{"formula": "CaYMnZrO6", "sg": "Cc", "xc": "r2SCAN", "maximum atomic magnetic moment μ_max [μ_B]": 3.29, "saturation magnetization [T]": 0.39, "ferromagnetic stabilization energy relative to the lowest competing magnetic order [meV per magnetic atom]": 3}
{"formula": "trigonal LiPb₄MnTa₅S₁₁", "sg": "P3m1", "xc": "r2SCAN+rVV10", "maximum atomic magnetic moment μ_max [μ_B]": 3.85, "saturation magnetization [T]": 0.00, "Fermi-level spin polarization magnitude [%]": 0.00, "ferromagnetic stabilization energy relative to the lowest competing magnetic order [meV per magnetic atom]": -257}
{"formula": "orthorhombic NdTiTe₃", "sg": "Cmcm", "xc": "HSE06+D3", "remark": "4f moments left out; the magnetic order is undecided", "maximum atomic magnetic moment μ_max [μ_B]": 0.86, "saturation magnetization [T]": 0.00}
{"formula": "Hf2TaFe8Al", "sg": "P-4m2", "xc": "revTPSS", "maximum atomic magnetic moment μ_max [μ_B]": 1.84, "saturation magnetization [T]": 0.98, "Fermi-level spin polarization magnitude [%]": 4, "ferromagnetic stabilization energy relative to the lowest competing magnetic order [meV per magnetic atom]": 58}
{"formula": "monoclinic LiMnOs₃", "sg": "C2/m", "xc": "r2SCAN", "maximum atomic magnetic moment μ_max [μ_B]": 3.72, "saturation magnetization [T]": 0.00, "Fermi-level spin polarization magnitude [%]": 0.00, "ferromagnetic stabilization energy relative to the lowest competing magnetic order [meV per magnetic atom]": -248}
{"formula": "hexagonal Al₂RuVO₆", "sg": "P6₃/mmc", "xc": "r2SCAN+U", "maximum atomic magnetic moment μ_max [μ_B]": 1.58, "saturation magnetization [T]": 0.00, "Fermi-level spin polarization magnitude [%]": 96, "ferromagnetic stabilization energy relative to the lowest competing magnetic order [meV per magnetic atom]": -49}
{"formula": "Fe2AlB2", "sg": "I41/amd", "experiment": "Fe2AlB2 (Cmmm): ordered moment = 1.3 μB (for Fe, at 8 K, by neutron diffraction, on a powder); Fe2AlB2 (orthorhombic Fe2AlB2 type, Cmmm): saturation moment per atom = 0.5 μB (powder, SQUID magnetometry)", "xc": "r2SCAN", "maximum atomic magnetic moment μ_max [μ_B]": 1.57, "saturation magnetization [T]": 0.77, "Fermi-level spin polarization magnitude [%]": 100, "ferromagnetic stabilization energy relative to the lowest competing magnetic order [meV per magnetic atom]": 69}
{"formula": "monoclinic ZrVTe₄", "sg": "P2/m", "xc": "r2SCAN+rVV10", "maximum atomic magnetic moment μ_max [μ_B]": 1.77, "saturation magnetization [T]": 0.10, "Fermi-level spin polarization magnitude [%]": 45, "ferromagnetic stabilization energy relative to the lowest competing magnetic order [meV per magnetic atom]": 22}
{"formula": "cubic MnF₂", "sg": "Pa3̄", "experiment": "MnF2 (P42/mnm): ordered moment = 5.04 μB (for Mn, the spin part alone, by magnetic x-ray diffraction)", "xc": "r2SCAN+U+rVV10", "maximum atomic magnetic moment μ_max [μ_B]": 4.28, "saturation magnetization [T]": 0.00, "ferromagnetic stabilization energy relative to the lowest competing magnetic order [meV per magnetic atom]": -15}
{"formula": "monoclinic Sr₄Co₃RuO₁₂", "sg": "P2/m", "xc": "r2SCAN+U", "maximum atomic magnetic moment μ_max [μ_B]": 2.82, "saturation magnetization [T]": 0.00, "Fermi-level spin polarization magnitude [%]": 0.00, "ferromagnetic stabilization energy relative to the lowest competing magnetic order [meV per magnetic atom]": -15}
{"formula": "hexagonal Lu₂Co₁₅Ru₂", "sg": "P6₃/mmc", "xc": "r2SCAN", "maximum atomic magnetic moment μ_max [μ_B]": 1.95, "saturation magnetization [T]": 1.37, "Fermi-level spin polarization magnitude [%]": 60, "ferromagnetic stabilization energy relative to the lowest competing magnetic order [meV per magnetic atom]": 166}
{"formula": "tetragonal ZrMn₂FeIr₄Ga₂", "sg": "P4/mmm", "xc": "r2SCAN", "remark": "the magnetic order is undecided", "maximum atomic magnetic moment μ_max [μ_B]": 3.64, "saturation magnetization [T]": 0.19, "Fermi-level spin polarization magnitude [%]": 11, "ferromagnetic stabilization energy relative to the lowest competing magnetic order [meV per magnetic atom]": -41}
{"formula": "monoclinic ZnFeAl₂Te₆", "sg": "P2", "xc": "r2SCAN+rVV10", "maximum atomic magnetic moment μ_max [μ_B]": 3.15, "saturation magnetization [T]": 0.01, "Fermi-level spin polarization magnitude [%]": 3, "ferromagnetic stabilization energy relative to the lowest competing magnetic order [meV per magnetic atom]": -62}
{"formula": "orthorhombic FeIr₄Al₂B", "sg": "Amm2", "xc": "r2SCAN", "remark": "the magnetic order is undecided", "maximum atomic magnetic moment μ_max [μ_B]": 3.41, "saturation magnetization [T]": 0.48, "Fermi-level spin polarization magnitude [%]": 2, "ferromagnetic stabilization energy relative to the lowest competing magnetic order [meV per magnetic atom]": 1}
{"formula": "tetragonal Sr₂Ca₂Cu₂Fe₂O₉", "sg": "P4/mmm", "xc": "r2SCAN+U", "maximum atomic magnetic moment μ_max [μ_B]": 3.73, "saturation magnetization [T]": 0.00, "ferromagnetic stabilization energy relative to the lowest competing magnetic order [meV per magnetic atom]": -329}
{"formula": "tetragonal Na₂V₂(PO₄)(SO₄)F₃", "sg": "P4₂/m", "xc": "r2SCAN+U", "maximum atomic magnetic moment μ_max [μ_B]": 1.48, "saturation magnetization [T]": 0.00, "ferromagnetic stabilization energy relative to the lowest competing magnetic order [meV per magnetic atom]": -6.1}